Compound & Space group & System & Functional & Remark & Result & observed \\
\hline
InAl$_3$AsSb$_3$ & R3m & - & PBEsol & - & frequency of the lowest Γ-point optical mode (negative values denote imaginary frequencies) 36.69 1/cm & - \\
Mg3Nb2O8 & C2/m & -4.5% uniaxial strain along [001], other dimensions held & HISS & without LO-TO splitting & highest-frequency Γ mode without LO–TO splitting 916 1/cm & - \\
CaLiSn & I4/mmm & in the unit cell of CaLiBi & HSE06 & without LO-TO splitting & highest-frequency Γ mode without LO–TO splitting 354 1/cm & - \\
SrSi2-type BaSi$_2$ & - & under biaxial strain of -1.2% in the (001) plane & SOGGA & - & atomic volume 24 Å3/atom & unstrained BaSi2 (P-3m1): volume = 25.20 Å³/atom (diffraction) \\
Sr$_2$SbCl & R$\bar{3}$m & - & HSE06 & - & calculated E$_{gap}$ 1.6 eV & - \\
ScIn$_3$GaN$_5$ & R3m & - & r2SCAN & - & ΔE$_f$ -0.5 eV per atom & - \\
K3InCl6 & R-3 & - & BLYP & - & ΔE$_f$ -1.7 eV per atom & - \\
CoCuAl & I4mm & under uniaxial strain of -1.2% in the [110] direction & PBEsol & without LO-TO splitting & highest-frequency Γ mode without LO–TO splitting 331 1/cm & - \\
V$_2$B$_3$ & Cmcm & under biaxial strain of -2% in the (001) plane & HSE06 & - & calculated E$_{gap}$ 0.0 eV & - \\
C15 HfV$_2$ & Fd$\bar{3}$m & - & r2SCAN & - & DOS within ~0.2 eV of E$_F$ 2.392 states/eV per atom & - \\
LiCu$_2$Ge & Fm$\bar{3}$m & - & PBEsol & - & resistivity ρ at 300 K 7 μΩ cm & - \\
La$_2$NiSn & R3m & - & r2SCAN & without LO-TO splitting & highest-frequency Γ mode without LO–TO splitting 181 1/cm & - \\
Y$_4$Hf$_3$ZrP$_4$ & C2/m & - & r2SCAN & - & mass density 7.401 g/cc; mean NN distance 2.852 angstrom; unit-cell edge length a 5.662 angstrom; b-axis length 15.49 angstrom; c-axis length 5.662 angstrom; lattice parameter β (conventional cell) 90.44 deg & - \\
HfWSi & Pnma & - & PBEsol & - & Debye temperature Θ$_D$ from the average sound velocity 385.0 K & - \\
Ti$_2$W$_5$ & R$\bar{3}$m & - & r2SCAN & - & mass density 15.17 g/cc; mean NN distance 2.683 angstrom; unit-cell edge length a 4.479 angstrom; c-axis length 19.18 angstrom; avg. NN distance at the Ti site (8 neighbors) 2.763 angstrom & - \\
Ba$_2$MgIn$_3$ & Cm & - & PBEsol+D3(BJ) & - & DOS within ~0.2 eV of E$_F$ 0.555 states/eV per atom & - \\
TiNiGe & P4/nmm & - & PET-OMat-S (machine-learned potential) & - & G$_H$ 68.02 GPa; VRH-averaged elastic modulus E 176.6 GPa; C11 197.5 GPa; C12 102.8 GPa; C13 117.2 GPa; C33 258.6 GPa & - \\
ordered CdS$_{0.8}$Te$_{0.2}$ & I$\bar{4}$ & - & PBEsol & doubtful & one-third of the trace of the high-frequency dielectric tensor 7.072; mean κ$_{lat}$ (T = 300 K) 5.552 W/(m·K); phonon thermal conductivity perpendicular to the c-axis at 300 K 5.828 W/(m·K); κ$_L$ along the c axis at 300 K 4.998 W/(m·K); directionally averaged lattice thermal conductivity at 300 K without isotope scattering 5.649 W/(m·K); orientationally averaged refractive index in the long-wavelength limit 2.659 & - \\
NaBrCl$_2$ & R$\bar{3}$m & - & r2SCAN & doubtful: it relaxed to a cell whose proportions differ from the given one's by over 8% & m$_h$* (harmonic average over directions) 1.652 m₀; C11 3.14 GPa; C12 27.34 GPa; C13 15.60 GPa; C33 23.75 GPa & - \\
L12 MnPt3 & Pm-3m & - & MGGAC & - & DOS within ~0.4 eV of E$_F$ 0.608 states/eV per atom; spin polarisation near the Fermi level 9.01 %; largest atomic spin magnetic moment 4.061 μB & ordered moment = 3.64 μB (Cu3Au type, for Mn) \\
Sr$_2$GeSiN$_4$ & I$\bar{4}$ & - & r2SCAN & doubtful & electron effective mass m* 0.35 m₀ & - \\
HgAl$_2$Se$_2$ & R$\bar{3}$m & - & LDA & doubtful: it relaxed to a cell whose proportions differ from the given one's by over 8% & calculated E$_{gap}$ 0.8 eV & - \\
HfZr2MoN4 & P2/m & - & PBEsol+DMFT & - & maximum long-time d-shell magnetic moment in the paramagnetic phase 0.166 μB; max. instantaneous d moment 1.630 μB; quasiparticle mass enhancement 1.116 & - \\
Lu$_3$ScB$_8$ & P6/mmm & - & OFR2 & - & atomic volume 11 Å3/atom & - \\
Zr$_2$Sb & I4/mmm & - & HSE03 & - & atomic volume 22 Å3/atom & - \\
In$_2$Ga$_4$P$_3$Sb$_3$ & P3m1 & - & PET-OMat-S (machine-learned potential) & - & C44 24.55 GPa; polycrystalline Poisson's ratio ν (Hill average) 0.271; empirical Vickers hardness estimate 4.042 GPa; longitudinal wave speed c$_L$ in a polycrystal 4.165 km s⁻¹; transverse sound velocity v$_t$ of the polycrystalline aggregate 2.335 km s⁻¹; Debye temperature Θ$_D$ from the average sound velocity 257.1 K & - \\
Rb$_3$YCl$_6$ & R$\bar{3}$ & - & PBEsol & - & G$_H$ 5.18 GPa; VRH-averaged elastic modulus E 13.87 GPa; C11 26.52 GPa; C12 14.54 GPa; C13 9.26 GPa & - \\
Ag$_2$CuNbTe$_4$ & P$\bar{4}$2m & - & r2SCAN & - & atomic volume 31 Å3/atom & - \\
Mg$_4$SnZnO$_6$ & P$\bar{3}$m1 & - & HSE06 & - & calculated E$_{gap}$ 0.8 eV & - \\
Ba$_2$CaGeTe$_4$ & P2/m & - & PBEsol & - & one-third of the trace of the high-frequency dielectric tensor 9.210; orientationally averaged refractive index in the long-wavelength limit 3.035 & - \\
W$_3$Fe & Cmmm & - & HISS & without LO-TO splitting & highest-frequency Γ mode without LO–TO splitting 268 1/cm & - \\
Ni$_3$In$_2$Ge & P6/mmm & (11$\bar{2}$0) in-plane biaxial strain of -2.4%, no out-of-plane cell relaxation & r2SCAN & - & DOS within ~0.2 eV of E$_F$ 0.513 states/eV per atom; strain energy E$_s$ 17.46 meV/atom; average in-plane stress (tensile positive) -7.701 GPa & - \\